Calculated properties

NbNO [#109], +1% [110] uniaxial strain; DFT-PBEsol; calculated smallest direct gap 1.412 eV; vs observed: NbNO (P21/c): band gap 2.1 eV (film)
Ba₂PbSb₂ [#36]; PBE0@PBE; calculated smallest direct gap 1.331 eV
SnSiO₄ [#4], (001) plane strained biaxially by +3%, remaining dimensions unchanged; DFT-PBE; calculated smallest direct gap 2.909 eV
WO3 [Pm-3m]; GW (G0W0 from LDA); calculated smallest direct gap 2.380 eV; vs observed: WO3 (P21/c): smallest direct gap 3.5 eV (direct optical gap, photoelectrochemical)
bismuth(III) telluride (Bi₂Te₃) [#166], (0001) in-plane biaxial strain of +1.5%; GW (G0W0 from PBEsol); calculated smallest direct gap 0.369 eV; vs observed: unstrained Bi2Te3 (R-3m): smallest direct gap 0.18 eV
W₄S₅Se₃ [#8], (100) in-plane biaxial strain of +1%; GFN1-xTB (tight binding); calculated smallest direct gap 1.884 eV
6H-zinc(II) selenide, -1.5% [11̄00] uniaxial strain; HSE06+D3(BJ); calculated smallest direct gap 2.499 eV; vs observed: unstrained ZnSe (zincblende, F-43m): band gap 2.67 eV
RbLaHf₂O₆ [#123]; HSE06@PBE; calculated smallest direct gap 5.382 eV
LiC [Immm], +1% biaxial strain in the (001) plane; PBEsol+D3; calculated smallest direct gap 3.603 eV
Ga₂AlP₃ [#156]; PBE+D3(BJ)+SOC; calculated smallest direct gap 1.786 eV
Cd₂SeTe [#156]; HSE06@PBE; calculated smallest direct gap 0.922 eV
PbCdTe2 [R-3m], -2.4% uniaxial strain along [0001]; DFT (r2SCAN) (remark: doubtful: the gap is so narrow that the bands may be crossed or inverted); calculated smallest direct gap 1.222 eV
SnGe₃O₈ [#12]; HSE06@PBE; calculated smallest direct gap 2.604 eV
Ge₃Si [#156]; rev-vdW-DF2; calculated smallest direct gap 0.146 eV
Al2GeSiO7 [Cm]; DFT (LDA); calculated smallest direct gap 3.409 eV
AgPF₄ [#65]; HSE06@PBE; calculated smallest direct gap 3.567 eV
YBiGaN₃ [#156]; DFT-PBE; calculated smallest direct gap 0.462 eV
ScPb₂NbO₆ [#25], -1.6% [010] uniaxial strain; HSE03; calculated smallest direct gap 3.261 eV; vs observed: unstrained ScPb2NbO6 (alloy, Pm-3m): band gap 3.2 eV (optical absorption edge)
InScAl2O6 [P21/c], -1% biaxial strain in the (001) plane; hybrid DFT (HSE06); calculated smallest direct gap 3.618 eV
smithsonite (ZnCO3) [R-3c], -3.6% uniaxial strain along [0001]; DFT-PBEsol; calculated smallest direct gap 4.620 eV
NaCsClI [#123]; DFT (r2SCAN); calculated smallest direct gap 4.049 eV
rhombohedral LaAlO3 [R-3c], at 12 GPa; hybrid DFT (HSE06); calculated smallest direct gap 5.430 eV; vs observed: LaAlO3 (R-3c) at ambient pressure: band gap 5.6 eV (single crystal, optical measurement)
GaAlN₂ [#187]; HSE06@PBE; calculated smallest direct gap 3.097 eV
tantalum dioxyfluoride (TaO₂F) [#131], (001) in-plane biaxial strain of +3%; DFT-PBE; calculated smallest direct gap 2.335 eV; vs observed: unstrained TaO2F (perovskite-type with empty A site, Pm-3m): band gap 4.1 eV (powder, diffuse reflectance)